the YMn2GeC (100) surface [#63] (3.7 Å film) was studied in PBEsol, where its magnetic moment equals 0.70 μB/atom. the (110) α-stannous sulfide surface [Pnma, no. 62] (7.6 Å thick layer) was studied in LDA, where its computed smallest valence-to-conduction band gap at the same k-point equals 1.051 eV. Measurements on bulk SnS (orthorhombic, Pnma) find a smallest direct gap of 1.3 eV (bulk). A neutral O vacancy (site 1 of 4) in Zr3HfO8 [P-4m2] (48-atom cell, from the pure elements) was studied in PBEsol, where its formation energy E$_f$ equals 6.04 eV. Hf$_3$SSe$_5$ [R3, no. 146] was studied in rev-vdW-DF2, where its m$_h$* (harmonic average over directions) equals 0.303 m_0. Within PET-OMat-S (machine-learned potential), the (11-20) surface of BiFeO3 [R3c] (8.2 Å film) (remark: not the ground state) is found to have a surface energy σ of 0.88 J m⁻². Within HSE06@PBE, the (110) zinc-blende cadmium(II) telluride surface [F-43m, no. 216] (6.9 Å thick layer) is found to have an ionization potential of 5.65 eV. Measurements on it find an ionisation energy of 5.78 eV ((110) face). marcasite-type ruthenium diarsenide [Pnnm, no. 58] was studied in HSE06, where its computed band gap equals 1.04 eV. Experimentally, RuAs2 (Pnnm) has a band gap of 0.69 eV (powder, temperature-dependent resistivity). A freestanding sheet of SnBiSbTe$_4$ was studied in PBE, where its computed widest gap in the density of states around E$_F$ equals 0.709 eV and its computed E$_{gap}$ (HOMO-LUMO) equals 0.709 eV.